First-principles data

Task: estimate the DFT-r2SCAN result for trigonal YAlTeO<sub>6</sub> (P312, No. 149).
Answer: volume 11.9 Å³ per atom

Task: estimate the DFT-r2SCAN result for orthorhombic CsHgInF<sub>6</sub> (Pmmm, No. 47).
Answer: volume 21.4 Å³ per atom

Task: estimate the DFT-r2SCAN result for tetragonal Cu<sub>2</sub>CoMnS<sub>4</sub> (I-42m, No. 121).
Answer: density 4.23 g/cm³, atomisation energy per atom 3.98 eV/atom and D(E<sub>F</sub>) 0.447 per eV per atom

Task: estimate the DFT-PBE result for YCrO4 (I41/amd).
Answer: formation energy from the elements -2.64 eV/atom

Q: What does DFT-r2SCAN give for orthorhombic Ba<sub>2</sub>YCu<sub>2</sub>CoO<sub>7</sub> (Pmmm, No. 47)?
A: The site magnetic moment (max.) is 2.01 μ_B, the saturation magnetization is 0.00 T, the abs((N_↑ − N_↓)/(N_↑ + N_↓)) at E<sub>F</sub> is 0.0 % and the FM stabilisation energy against the most favourable competing order is -8 meV per magnetic atom.

Task: estimate the r2SCAN+rVV10 result for CsLiZn2Br6 (P1).
Answer: magnetization M 0.00 μB per atom

Task: estimate the DFT-r2SCAN result for Fe2P-type MnFeP.
Answer: magnetization M 1.50 μB per atom

Task: estimate the DFT-r2SCAN result for Mo3Zn5Al4 (I4/mmm).
Answer: bulk modulus B<sub>0</sub> 152 GPa

Q: What does DFT-HSE06 give for K2TaTcN4 (P21)?
A: The bandgap calculated with the HSE06 hybrid functional is 0.69 eV.

Task: estimate the r2SCAN+rVV10 result for MgMn4Te5 (C2221).
Answer: site magnetic moment (max.) 4.45 μ_B, saturation magnetization 0.00 T and FM stabilisation energy against the most favourable competing order -116 meV per magnetic atom

Q: What does DFT-r2SCAN give for CsBa3Ge24 (Fm-3m)?
A: The density is 5.32 g/cm³, the atomisation energy per atom is 3.66 eV/atom and the D(E<sub>F</sub>) is 0.261 per eV per atom.

Q: What does DFT-PBE give for HoVRu5Ge2 (P4/mmm)?
A: The bulk modulus B<sub>0</sub> is 183 GPa.

Q: What does r2SCAN+rVV10 give for UNSe (P4/nmm)?
A: The site magnetic moment (max.) is 1.05 μ_B, the saturation magnetization is 0.23 T, the abs((N_↑ − N_↓)/(N_↑ + N_↓)) at E<sub>F</sub> is 100 % and the FM stabilisation energy against the most favourable competing order is 24 meV per magnetic atom.

Q: What does r2SCAN+rVV10 give for CaPt2Be (P63/mmc)?
A: The formation energy from the elements is -0.65 eV/atom.

Task: estimate the r2SCAN+rVV10 result for monoclinic Sn<sub>2</sub>OTe (P2<sub>1</sub>/m, No. 11).
Answer: magnetization M 0.00 μB per atom

Task: estimate the DFT-r2SCAN result for triclinic NaCuFe<sub>2</sub>S<sub>4</sub> (P-1, No. 2).
Answer: density 3.43 g/cm³, decomposition energy (negative if stable) 56 meV/atom and atomisation energy per atom 3.93 eV/atom

Q: What does HSEsol give for chalcopyrite copper aluminum disulfide?
A: The volume is 18.1 Å³ per atom.
In experiments on it, the volume is 18.57 Å³/atom (diffraction).

Q: What does HSE06+D3 give for cubic osmium diselenide (Pa-3, No. 205)?
A: The magnetization M is 0.00 μB per atom.

Task: estimate the r2SCAN+rVV10 result for orthorhombic MnNiP (Pnma, No. 62).
Answer: volume 11.8 Å³ per atom

Task: estimate the r2SCAN+U result for CaLuFeO4 (P4/nmm).
Answer: magnetization M 0.00 μB per atom

Q: What does r2SCAN+U give for tetragonal Ca<sub>5</sub>Mn<sub>4</sub>O<sub>9</sub> (I4/mmm, No. 139)?
A: The formation energy from the elements is -2.68 eV/atom.

Task: estimate the PBE linear response, mean field result for orthorhombic LuMnCo<sub>4</sub> (Cmmm, No. 65) (transition: Curie).
Answer: MFA Curie temperature from linear-response J<sub>ij</sub> 1334 K

Task: estimate the PBEsol, quasi-harmonic to first order result for hexagonal LuCo<sub>3</sub>B<sub>2</sub> (P6/mmm, No. 191).
Answer: axial thermal expansivity in the c direction at room temperature from DFT-PBEsol 10.8 ×10⁻⁶ K⁻¹

Q: What does the RPA on the volume (on PBEsol's orbitals) give for monoclinic Na<sub>5</sub>NpO<sub>6</sub> (C2/m, No. 12)?
A: The V<sub>RPA</sub> is 12.90 Å³ per atom.
In experiments on it, the volume is 13.07 Å³/atom (298 K, diffraction).

Q: What does DFT-r2SCAN give for tetragonal barium trisulfide (P-42<sub>1</sub>m, No. 113)?
A: The formation energy from the elements is -1.28 eV/atom.

Q: What does DFT-HSE06 give for Cs2PdF5 (P4/mmm)?
A: The formation energy from the elements is -2.25 eV/atom.

Q: What does DFT-r2SCAN give for orthorhombic Na<sub>5</sub>LiSb<sub>2</sub> (Pmmn, No. 59)?
A: The clamped-ion permittivity ε<sub>∞</sub> computed with the r2SCAN functional is 6.95.

Task: estimate the DFT-PBE result for ScBeAl (R-3m).
Answer: volume 15.7 Å³ per atom

Q: What does DFT-PBE give for rhombohedral ZrV<sub>4</sub>N<sub>5</sub> (R-3m, No. 166)?
A: The bulk modulus B<sub>0</sub> is 263 GPa.

Task: estimate the r2SCAN+rVV10 result for Rb2CeI6 (P-3m1).
Answer: magnetization M 0.00 μB per atom

Q: What does r2SCAN+U give for triclinic Na<sub>2</sub>Mn<sub>2</sub>As<sub>2</sub>O<sub>7</sub>(AsO<sub>4</sub>) (P1, No. 1) (remark: the magnetic order is undecided)?
A: The magnetization M is 0.50 μB per atom.

Q: What does harmonic phonons (r2SCAN+rVV10, with PBE+U's Born charges) give for rhombohedral Li<sub>2</sub>Mn(OH)<sub>6</sub> (R3, No. 146)?
A: The softest optical mode frequency at the Γ point (r2SCAN, negative for an unstable mode) is 94 cm⁻¹, the r2SCAN maximum zone-center phonon frequency without the nonanalytic correction is 3728 cm⁻¹, the r2SCAN minimum phonon frequency ω<sub>min</sub> over cell-doubling modes (< 0 if imaginary) is -71 cm⁻¹, the softest unstable phonon frequency calculated with the r2SCAN functional (negative, or 0 if there is none) is -71 cm⁻¹ and the highest r2SCAN phonon frequency is 3737 cm⁻¹.